Simulation summary

NaKTaNbO₆ in R3, No. 146 by GGA-PBEsol => calculated band gap 4.09 eV
MgZnSbI in P3m1, No. 156, same cell size and shape as MgZnAsI by r²SCANh => calculated band gap 0.29 eV
CuSbOSe in R3m by PBE0 (remark: doubtful: the k-points may have missed a band edge, or a crossing of bands) => calculated band gap 1.70 eV
Li2TaNbO6 in C2, +1% uniaxial strain along [010] by GGA-PBEsol => calculated band gap 3.77 eV
TiSe2 in P42/nmc, at 4 GPa by GGA-PBEsol => calculated band gap 0.00 eV; vs observed: TiSe2 (P-3m1) at ambient pressure: band gap 0.07 eV
ordered In₀.₅Ga₀.₅P in P3m1, No. 156, ε_biax = -1.6% in the (0001) plane by GGA-PBEsol => calculated band gap 0.70 eV; vs observed: unstrained In0.5Ga0.5P (alloy, F-43m): band gap 1.9 eV (295 K)
ScNbO4 in P-4m2 by PBE0 => calculated band gap 4.09 eV; vs observed: ScNbO4 (monoclinic wolframite-type, P2/c): band gap 4.8 eV (powder, UV-vis diffuse reflectance)
ordered Mg₀.₅Zn₀.₅O in P3m1, No. 156, ordered P3m1 structure with 25% unlike-atom pairs by HSE06@PBE => calculated band gap 3.07 eV; vs observed: Mg0.5Zn0.5O (alloy, P63mc): band gap 4.5 eV (film)